Simulation summary

Se1 Si1 Zr1(100) surface (space group P4/nmm), 7.2 Å thick
functional: DFT-PBE
remark: doubtful: the gap is so narrow that the bands may be crossed or inverted
theoretical band gap: 0.13 eV

full-Heusler MnRh2Ti, neutral Mn-on-Rh antisite (Mn_Rh), 32 atoms per supercell, pure elements as reference
functional: PET-OMat-S (machine-learned potential)
formation energy: 1.05 eV

Hf1 Te2 (space group P-3m1), 2D form, 5-layer stack
functional: rev-vdW-DF2
density of states within about 0.2 eV of the Fermi level: 0.187 states/eV per atom

As1 Ga6 N1 P4 (space group P1)
functional: DFT-PBE
density: 4.482 g/cm³
mean distance to the nearest neighbour: 2.220 Å
lattice constant a: 6.582 Å
lattice constant b: 6.582 Å
lattice constant c: 6.594 Å
mean distance from N to its 4 nearest neighbours: 2.057 Å

α-Si3N4, O replacing N (O_N) (site 4 of 4), 1 of 16 replaced
functional: PBE+D3
remark: doubtful
net spin moment of the cell: 0.000 μB
largest spin moment on one atom: 0.000 μB

ordered In1.5Ga0.5O3 (space group R3), Ge replacing Ga (Ge_Ga), 1 of 4 replaced
functional: MACE-MPA-0+D3(BJ) (machine-learned potential)
substitution energy: 0.77 eV

HfZrTiS6 (space group R3)
functional: PET-MAD-S 1.6+D3(BJ) (machine-learned potential)
elastic constant C44: 10.48 GPa
Poisson's ratio (Hill average): 0.234

vacancy-ordered double perovskite Cs2SnCl6
functional: DFT-PBEsol
lattice constant a: 10.35 Å
measured: a = 10.392 Å (synchrotron powder X-ray diffraction)

Cd5HgS3Te2Se (space group Pm)
functional: DFT-PBE
formation energy: -0.47 eV/atom

SrBi2O6 (space group P-31m), (11-20) surface, 5.6 Å film
functional: DFT-HSE06
ionization energy: 8.22 eV

InGa2Sb3 (space group Imm2)
functional: DFT-PBEsol
remark: doubtful
shear modulus (Hill average): 25.21 GPa
Young's modulus (Hill average): 64.44 GPa
Poisson's ratio (Hill average): 0.278
Vickers hardness (empirical estimate): 3.807 GPa
longitudinal speed of sound in a polycrystal: 3.818 km/s
transverse speed of sound in a polycrystal: 2.117 km/s

beta-Sn
functional: DFT-PBEsol
density of states within about 0.4 eV of the Fermi level: 0.510 states/eV per atom

Rh, (111) film, about 11 Å thick, with Co for the outermost Rh
functional: DFT-PBEsol
spin polarisation near the Fermi level: -18.34 %
largest spin moment on one atom: 2.024 μB

C4 Mo1 Si3 (space group P3m1)
functional: PET-OMat-S (machine-learned potential)
remark: without LO-TO splitting
highest zone-center phonon frequency: 840 cm-1

Cd1 Mg5 Se7 Zn1 (space group Imm2), neutral Cd self-interstitial (Cd_i), 28 atoms per supercell, pure elements as reference
functional: r2SCAN+rVV10
remark: doubtful: it includes the strain energy of another functional's geometry
formation energy: 2.54 eV

Be5 O6 Zn1 (space group P31m)
functional: MACE-MPA-0 (machine-learned potential)
formation energy: -2.62 eV/atom

Bi1 Mn1(10-10) surface (space group P6_3/mmc), 14.6 Å thick
functional: DFT-r2SCAN
remark: doubtful: it includes the strain energy of another functional's geometry
surface energy: 0.62 J/m2

Bi1 K1 S2(110) surface (space group P4/mmm), 11.8 Å thick
functional: HSE03
remark: doubtful: the step to a band edge, which was taken from another method's bands, may not hold here
theoretical band gap: 0.38 eV
measured: bulk Bi1 K1 S2 (R-3m): band gap = 1.55 eV (powder, diffuse reflectance)

Ge (space group Ia-3), neutral Ar interstitial, 32-atom cell, from the pure elements
functional: DFT-r2SCAN
formation energy: 3.92 eV

CdZn4S5 (space group R3m), (11-20) surface, 7.7 Å film
functional: DFT-r2SCAN
remark: doubtful: it includes the strain energy of another functional's geometry
surface energy: 0.48 J/m2

Al1 Au1 Ga1 (space group R-3m), Cu replacing Au (Cu_Au), 1 of 8 replaced
functional: DFT-PBEsol
density of states within about 0.4 eV of the Fermi level: 0.282 states/eV per atom

BiSbS3 (space group Cm), sheet, 1 layer
functional: DFT-HSE06
ionization energy: 6.66 eV

Ge4 Pd3 Pt1 (space group Cmc2_1)
functional: PET-OMat-S (machine-learned potential)
elastic Debye temperature: 277.9 K

RuNiAl2 (space group P4/mmm), (110) surface, 8.5 Å film
functional: DFT-PBE
mean distance to the nearest neighbour: 2.506 Å
distance between the film's outermost nuclei: 6.378 Å
shortest distance between two atoms: 2.447 Å

InAs, (110) film, about 13 Å thick
functional: r2SCAN+D3(BJ)-ATM
theoretical band gap: 0.78 eV

Se5 Sn3 Te1, 2D form
functional: DFT-PBEsol
remark: doubtful
electron affinity: 5.23 eV

Al1 Ga4 P4 Sb1 (space group Cm)
functional: PET-MAD-S 1.6 (machine-learned potential)
formation energy: -0.47 eV/atom

Ba1 O2 Zn1(10-10) surface (space group P3_121), 6.8 Å thick
functional: DFT-PBEsol
mean distance to the nearest neighbour: 2.057 Å
distance between the film's outermost nuclei: 6.032 Å
shortest distance between two atoms: 1.830 Å

ordered Hf0.5Ti0.5N(11-20) surface (space group P-6m2), 7.5 Å thick
functional: DFT (LDA)
mean distance to the nearest neighbour: 2.051 Å
distance between the film's outermost nuclei: 6.063 Å
shortest distance between two atoms: 1.944 Å

Ge1 Mo1 Si1(110) surface (space group I4mm), 7.0 Å thick
functional: revPBE
density of states within about 0.2 eV of the Fermi level: 0.704 states/eV per atom

RuCoAl2 (space group P4/mmm), (110) surface, 4.1 Å film
functional: DFT-PBEsol
surface energy: 2.58 J/m2

Pb2 S5 Se1 Sn2, 2D form
functional: SevenNet-0 (machine-learned potential)
remark: doubtful: it includes the strain energy of another functional's geometry
energy of mixing from PbSnSe3 and PbSnS3 as such sheets: 3.505 meV/atom